DFT results

According to r²SCAN, orthorhombic RbVO3 in No. 57 has a ρ of 3.56 g/cc, an energy relative to the most stable decomposition products of -20 meV per atom and an E_coh of 5.33 eV atom⁻¹. According to r2SCAN+rVV10, tetragonal Ba2Sr2Bi2S in No. 139 has a magnetization M of 0.0 μB per atom. At the r2SCAN+U level, orthorhombic NiTi2O5 in No. 63 shows a volume per atom of 11 Å^3/atom. At the r²SCAN level, orthorhombic SrBiO2Cl in No. 63 shows a magnetization M of 0.0 μB per atom. At the r²SCAN level, the (150) orthorhombic CeSiO surface in No. 63 shows a γ_surf of 0.9 J/m². According to DD-RSH-CAM, trigonal MgBe2N2 in No. 164 has a computed VBM–CBM gap of 6.3 eV. At the r²SCAN level, tetragonal Ta4GeB in No. 125 shows a ρ of 14.73 g/cc, an energy relative to the most stable decomposition products of 114 meV per atom, an E_coh of 7.42 eV atom⁻¹ and a DOS(E_F) of 0.46 per eV per atom. At the r²SCAN level, Ca4N2S in Pnma shows a K_0 of 73 GPa. At the r²SCAN level, tetragonal YHfSn in No. 129 (remark: the magnetic order is undecided) shows a largest local moment of 0.07 μB, a saturation magnetization of 0.01 T, a magnitude of the spin polarization at the Fermi level of 14 % and an energy of the lowest non-ferromagnetic order relative to the ferromagnetic state of 0.0 meV per magnetic atom. At the r2SCAN+rVV10 level, the (201) orthorhombic TaNiB2 surface in No. 62 (nonmagnetic calculation) shows a workfunction of 4.8 eV. According to r2SCAN+rVV10, MgTe2O5 in Pbcn has a volume per atom of 14 Å^3/atom. Experiment gives it a volume of 14.44 Å³/atom (295 K, diffraction). At the r²SCAN level, monoclinic FeCo6Al3 in No. 11 shows a magnetization M of 1.1 μB per atom. At the r²SCAN level, the (001) monoclinic Ti2SnO5 surface in No. 11 shows an ionization energy of 4.7 eV. According to r2SCAN+U, BaFeF4 in Cmc21 has a ρ of 4.88 g/cc and an energy relative to the most stable decomposition products of -4 meV per atom. Experimentally, it has a density of 4.74 g/cm³. At the r2SCAN+U level, sarcopside Fe3(PO4)2 in No. 14 shows a volume per atom of 12 Å^3/atom. Measurements on it find a volume of 11.48 Å³/atom (10 K, diffraction). At the r2SCAN+rVV10 level, Au5Sn in R32 shows a modulus of rigidity of 20 GPa and a Young's modulus of elasticity of 58 GPa. Experiment gives it a Young's modulus of 76 GPa (nanoindentation). At the rev-vdW-DF2 level, orthorhombic AgBi3 in No. 63 shows a computed VBM–CBM gap of 0.0 eV. At the r²SCAN level, tetragonal ZrSiO4 in No. 141 shows a single-particle level of the hole polaron measured from the VBM of 1.27 eV and a self-trapping energy for holes of 0.325 eV. According to r²SCAN, monoclinic Zn3Mo2O9 in No. 11 (remark: without LO-TO splitting) has a maximum zone-center phonon frequency (no LO-TO splitting) of 975 cm-1. According to r2SCAN+rVV10, the (100) defect chalcopyrite HgGa2Se4 surface has a γ_surf of 0.6 J/m². According to r²SCAN, cubic ordered InAs0.25P0.75 in No. 215 has an E_form of -0.4 eV atom⁻¹. At the r2SCAN+rVV10 level, Hf3Te in I-4 shows an E_form of -0.4 eV atom⁻¹. According to r²SCAN, monoclinic Ba2Ni in No. 12 has a volume per atom of 45 Å^3/atom. At the r²SCAN level, the (10-11) hexagonal Hf5Ir3 surface in No. 178 shows a γ_surf of 2.1 J/m². At the r²SCAN level, hexagonal Ca2Ni12P7 in No. 174 shows a ρ of 6.48 g/cc, an energy relative to the most stable decomposition products of 17 meV per atom, an E_coh of 4.70 eV atom⁻¹ and a DOS(E_F) of 0.70 per eV per atom. According to r2SCAN+rVV10, Gd3CuO6 in P-1 has a magnetization M of 0.0 μB per atom. At the r2SCAN+rVV10 level, rhombohedral Zr2CN in No. 166 shows a ρ of 6.92 g/cc, an energy relative to the most stable decomposition products of 8 meV per atom, an E_coh of 7.70 eV atom⁻¹ and a DOS(E_F) of 0.24 per eV per atom. According to r²SCAN, hexagonal LaMg6Zn4 in No. 187 has a volume per atom of 20 Å^3/atom. At the HSE06 level, SrZrGe2O7 in C2 shows a computed direct gap E_g^dir of 5.81 eV. According to r2SCAN+rVV10, rock salt LuBi has a modulus of rigidity of 41 GPa and a Young's modulus of elasticity of 101 GPa. At the r²SCAN level, P_i in monoclinic ordered Hf0.5Zr0.5O2 in No. 14 (remark: with the framework broken) shows a single-atom phosphorus binding energy in the host of -5.40 eV. According to r²SCAN, Mg2Pt3B in P4332 (no spin) has a ρ of 12.68 g/cc, an E_coh of 5.10 eV atom⁻¹ and a DOS(E_F) of 0.215 per eV per atom.